According to DFT-PBE, BST50 (BaSrTi2O6) (Amm2) (-0.75% uniaxial deformation along [001]) has a mean atomic volume of 12.9 Å³/atom. In the lab, unstrained CsMgCl3 (P63/mmc) shows a band gap of 8.5 eV. According to revPBE, hexagonal cesium magnesium chloride ((0001) plane strained biaxially by -1.2%) has a theoretical energy band gap of 5.44 eV. In experiments on HfMn2 (P63/mmc), the formation enthalpy is -60.9 kJ/mol (powder, high-temperature direct synthesis calorimetry). At the DFT-r2SCAN level, HfMn2 (P63/mmc) (remark: doubtful: it includes the strain energy of another functional's geometry) shows an enthalpy of formation of 0.05 eV per atom. At the WC level, In2Ga3PSb4 (R3m) ((10-10) plane strained biaxially by -2%) shows a mean atomic volume of 29.1 Å³/atom. At the GFN1-xTB (tight binding) level, In3GaAl3P7 (R3m) shows a B_0 of 69 GPa. In experiments on GaP (wurtzite, P63mc), the band gap is 2.13 eV (nanostructure, 4 K). According to B3LYP, wurtzite gallium phosphide has a theoretical energy band gap of 2.58 eV. According to DFT-r2SCAN, GaAl2Sb2As (Imm2) has a CBM effective mass of 0.17 m_0. Measurements on InSb (F-43m) find a volume of 33.85 Å³/atom (diffraction). At the DFT-r2SCAN level, indium antimonide-I shows a mean atomic volume of 34.9 Å³/atom. According to DFT-PBEsol, InGaNSb (R3m) (+1.6% biaxial strain in the (10-10) plane) has a DOS near E_F (about ±0.2 eV) of 0.247 states/eV per atom and a mean in-plane stress σ_∥ (positive = tensile) of 1.521 GPa. As measured, Se (P3221) has a volume of 27.10 Å³/atom (diffraction). According to PBE+D3, trigonal selenium (P3221) has a mean atomic volume of 25.9 Å³/atom. According to PET-OMAD-S+D3(BJ) (machine-learned potential), CaMg7Ge4 (P-43m) has a Hill shear modulus of 35.68 GPa, an aggregate Young's modulus Y (VRH) of 87.31 GPa, an elastic stiffness constant C11 of 104.0 GPa, an elastic stiffness constant C12 of 26.92 GPa and an elastic stiffness constant C44 of 33.90 GPa. At the GFN1-xTB (tight binding) level, Ga6Al2NAs7 (P3m1) (remark: without LO-TO splitting) shows a highest optical phonon frequency at Γ of 558 cm^-1.